{"formula": "wolframite-type scandium tantalate", "case": "biaxially strained by -1.5% in the (001) plane", "xc": "BLYP", "volume [Å³/atom]": 12.0}
{"formula": "orthorhombic LN", "sg": "Pnma", "experiment": "LiNbO3 (R3c): volume 10.62 Å³/atom (300 K, diffraction)", "xc": "SevenNet-l3i5 (machine-learned potential)", "volume [Å³/atom]": 10.9}